Q: What does GGA-PBE give for Ti4InAlO2 (P-6m2) (+1.6% biaxial strain in the (10-10) plane)?
A: The density of states within about 0.2 eV of the Fermi level is 0.684 states/eV per atom, the energy relative to the unstrained cell is 5.922 meV/atom and the mean in-plane stress, positive in tension is 4.404 GPa.

Task: estimate the GGA-PBE result for ordered Sn0.5Ge0.5N (Ima2, #46) (+3% biaxial strain in the (010) plane).
Answer: longest distance from N to its first shell of neighbours 1.953 Å and strain normal to the (010) plane -1.699 %

Q: What does r2SCAN meta-GGA give for the titanium tantalum oxide TiTaO4 (I41md, #109)?
A: The largest spin moment on one atom is 0.799 μB.

Q: What does GGA-PBE give for Ga2ScB3P6 (P3m1, #156)?
A: The energy of formation is -0.2 eV per atom.

Q: What does revPBE+D3(BJ) give for rock-salt InSb (Fm-3m)?
A: The volume is 27 Å³ per atom.
As measured, InSb (F-43m) has a volume of 33.98 Å³/atom (diffraction).

Q: What does GLLB-SC give for ordered Cd0.5Zn0.5Te (P3m1, #156)?
A: The computed band gap is 1.4 eV.

Q: What does MACE-MPA-0 (machine-learned potential) give for In2GeSiO7 (Cm, #8) (+4.5% shear strain between [001] and [010])?
A: The energy relative to the unstrained cell is 5.666 meV/atom and the shear stress is 3.111 GPa.

Q: What does GGA-PBE give for the iridium nickel indium carbide Ir5NiIn2C2 (P4/mbm, #127)?
A: The energy of formation is 0.5 eV per atom.

Task: estimate the GGA-PBE result for ordered Sn0.5Ge0.25Si0.25 (Cm, #8).
Answer: shortest distance from Si to its first shell of neighbours 2.363 Å and longest distance from Si to its first shell of neighbours 2.664 Å

Q: What does GGA-PBE give for Al4TiC4 (P-3m1) (+1% uniaxial strain along [1-100])?
A: The volume is 11 Å³ per atom.

Q: What does GGA-PBE give for the lithium copper tungsten oxide Li2CuW2O8 (P-1, #2) (-3% uniaxial strain along [100])?
A: The volume is 11 Å³ per atom.
Experimentally, unstrained Li2CuW2O8 (P-1) has a volume of 10.64 Å³/atom (diffraction).

Task: estimate the GGA-PBEsol result for ordered Na0.5Li0.5Ta0.5Nb0.5O3 (R3, #146).
Answer: volume 12 Å³ per atom

Task: estimate the GGA-PBE result for InGa2N2As (P3m1).
Answer: density of states within about 0.2 eV of the Fermi level 0.089 states/eV per atom

Q: What does optB88-vdW give for ZnAl2O4 spinel (remark: doubtful: it includes the strain energy of another functional's geometry)?
A: The energy of formation is -2.9 eV per atom.
As measured, it has a formation enthalpy of -3.058 eV/atom (gahnite, 298 K).

Task: estimate the GGA-PBEsol result for SrC2N2Se2 (C2/c, #15) (-1.2% uniaxial strain along [001]).
Answer: longest distance from C to its first shell of neighbours 1.188 Å and mean transverse strain 0.261 %

Task: estimate the GGA-PBEsol result for SrZnO2 (P4/mmm).
Answer: density 5.588 g/cm³, mean distance to the nearest neighbour 2.375 Å, lattice constant a 3.402 Å, lattice constant c 4.750 Å and mean distance from the Zn site to its 6 nearest neighbours 2.395 Å

Task: estimate the r2SCAN meta-GGA result for TiMo3CN3 (P3m1, #156).
Answer: lattice constant a 2.880 Å, lattice constant c 22.46 Å, density 8.021 g/cm³, mean distance to the nearest neighbour 2.149 Å, shortest distance from C to its first shell of neighbours 2.144 Å and longest distance from C to its first shell of neighbours 2.192 Å

Q: What does MACE-MPA-0 (machine-learned potential) give for Mo2CoAl (F-43m)?
A: The lowest optical phonon at the zone centre (negative if imaginary) is 110.3 cm⁻¹.

Q: What does GW (G0W0 from PBE) give for the cadmium telluride CdTe (+0.5% uniaxial strain along [111])?
A: The computed band gap is 1.4 eV.
As measured, unstrained CdTe (F-43m) has a band gap of 1.51 eV (single crystal, 300 K, optical absorption).

Task: estimate the GGA-PBE result for the Ag-Cd compound AgCd (Pm-3m, #221).
Answer: density of states within about 0.2 eV of the Fermi level 0.247 states/eV per atom and mean Fermi velocity 15.63 10⁵ m/s

Q: What does PBE+D3(BJ) give for the tin platinum sulfide SnPtS4 (C2/m, #12) (+3% biaxial strain in the (001) plane)?
A: The longest distance from S to its first shell of neighbours is 2.593 Å and the strain normal to the (001) plane is -1.165 %.

Q: What does PET-OMat-S (machine-learned potential) give for ordered PdGe0.5Si0.5 (P21/m, #11)?
A: The bulk modulus is 133 GPa.

Q: What does PET-MAD-S 1.6 (machine-learned potential) give for B5N2As3 (Imm2, #44)?
A: The volume is 10 Å³ per atom.

Q: What does HSE06@PBE give for the potassium sodium indium arsenide K2NaInAs2 (Ibam, #72) (on the lattice of K2NaGaAs2)?
A: The computed band gap is 1.4 eV.

Task: estimate the optB88-vdW result for MgCu2-type SrAl2.
Answer: lowest optical phonon at the zone centre (negative if imaginary) 129.4 cm⁻¹

Q: What does r2SCAN meta-GGA give for an isolated sheet of CrAsS4 (+1.5% biaxial strain in its plane) (remark: not the ground state)?
A: The ionization potential is 6.4 eV.

Q: What does GW (G0W0 from PBE) give for cubic perovskite CsCaCl3 (Pm-3m, #221) (-1.5% biaxial strain in the (110) plane)?
A: The computed smallest direct gap is 8.122 eV.

Task: estimate the GGA-PBEsol result for the Sc-Ta-Fe compound ScTaFe4 (P-6m2, #187) (spins ferromagnetic).
Answer: lattice constant a 4.784 Å, lattice constant c 7.806 Å, density 9.644 g/cm³ and mean distance to the nearest neighbour 2.515 Å

Q: What does GGA-PBE give for ordered InP0.5Sb0.5 (P3m1, #156) (at 2 GPa)?
A: The density of states within about 0.2 eV of the Fermi level is 0.039 states/eV per atom.

Q: What does r2SCAN+D3(BJ)-ATM give for HfZrTi2O8 (Pmm2) (+1.5% shear strain between [001] and [010])?
A: The mean electron mass is 0.79 electron masses.

Q: What does PET-OMat-S (machine-learned potential) give for ordered Sn0.25Ge0.75 (Cmcm, #63)?
A: The lowest optical phonon at the zone centre (negative if imaginary) is 39.05 cm⁻¹.

Q: What does DFT-LDA give for the Ti-Pt-Zn compound Ti2PtZn (P4mm, #99) (remark: doubtful: it includes the strain energy of another functional's geometry)?
A: The energy of formation is -0.5 eV per atom.